Calculated properties

crystal & space group & theory & result & measured \\
\hline
Mn4O7F & Pc, no. 7 & r2SCAN+U & Mn–O nearest-neighbor distance 1.83 Å; Mn–F nearest-neighbor distance 1.98 Å & - \\
V2Zn & Fmmm, no. 69 & r²SCAN & mean atomic volume 13.4 Å³ per atom & - \\
Pd6AuAs & C2/m, no. 12 & r²SCAN & avg. Im ε_inter for λ from 800 to 2500 nm 43 & - \\
Ca2LaSc & P4mm, no. 99 & r²SCAN & formation energy per atom 0.09 eV/atom & - \\
Mg5InSn6 & Immm, no. 71 & r²SCAN & 11 component of the elastic stiffness tensor in Voigt notation 61.3 GPa; 12 component of the elastic stiffness tensor in Voigt notation 35.1 GPa; 13 component of the elastic stiffness tensor in Voigt notation 52.8 GPa; 22 component of the elastic stiffness tensor in Voigt notation 74.2 GPa; 23 component of the elastic stiffness tensor in Voigt notation 38.3 GPa; 33 component of the elastic stiffness tensor in Voigt notation 62.0 GPa & - \\
CeAgP4O12 & P2_1/c, no. 14 & r2SCAN+U & number of 3p electrons per phosphorus atom in filled states 1.0; phosphorus 3p band centre (filled states only, valence band top at zero) -7.69 eV; number of 2p electrons per oxygen atom in filled states 4.7; oxygen 2p band centre (filled states only, valence band top at zero) -5.40 eV & - \\
RbCu(BF4)2 & R-3, no. 148 & r²SCAN & m_e* 0.73 m_e & - \\
ScRu2Al2 & P4/mbm, no. 127 & r²SCAN & (ρλ)_max (worst transport axis) 22.8 ×10⁻¹⁶ Ω m² & - \\
ScNbNi2Sn2 & Pmn2_1, no. 31 & r²SCAN & hole effective mass along [100] 0.51 m_e; m_h* (∥ c) 1.3 m_e; hole eff. mass (b direction) 5.2 m_e & - \\
Co3Bi2Se2 & C2/m & r2SCAN+rVV10 & mean atomic volume 19.9 Å³ per atom & - \\
yttrium iodide & R-3, no. 148 & r2SCAN+rVV10 & 11 component of the elastic stiffness tensor in Voigt notation 26.8 GPa; 12 component of the elastic stiffness tensor in Voigt notation 9.0 GPa; 13 component of the elastic stiffness tensor in Voigt notation 4.6 GPa; 33 component of the elastic stiffness tensor in Voigt notation 20.4 GPa; 44 component of the elastic stiffness tensor in Voigt notation 5.7 GPa; 14 component of the elastic stiffness tensor in Voigt notation 0.1 GPa & - \\
Ca7RhN6 & Ibam, no. 72 & r²SCAN & mean Rh spin magnetic moment including the spin polarization it induces 2.58 μ_B & - \\
Na4BaP2 & R-3m & r2SCAN+rVV10 & Na–P nearest-neighbor distance 2.81 Å; Ba–P nearest-neighbor distance 3.48 Å & - \\
boron oxide & R-3c, no. 167 & r2SCAN+rVV10 & mean atomic volume 9.7 Å³ per atom & B2O3 (P3121): volume 9.05 Å³/atom (diffraction) \\
ScZnInSn & Pmmm & r²SCAN & PDOS(E_F) of scandium 3d orbitals per eV per atom of Sc 0.72; PDOS(E_F) of zinc 3d orbitals per eV per atom of Zn 0.009; PDOS(E_F) of indium 5s orbitals per eV per atom of In 0.094; PDOS(E_F) of indium 5p orbitals per eV per atom of In 0.32; PDOS(E_F) of tin 5s orbitals per eV per atom of Sn 0.095; PDOS(E_F) of tin 5p orbitals per eV per atom of Sn 0.26 & - \\
Mg4Ag2ZnGa2 & P-1 & r²SCAN & electric field gradient V_zz at Ag -4.73 ×10²¹ V/m²; quadrupole asymmetry parameter for silver 0.95; electric field gradient V_zz at Zn -6.06 ×10²¹ V/m²; quadrupole asymmetry parameter for zinc 0.80; magnitude of the Zn quadrupole coupling constant 17.9 MHz; highest pure quadrupole resonance frequency of zinc 4.89 MHz & - \\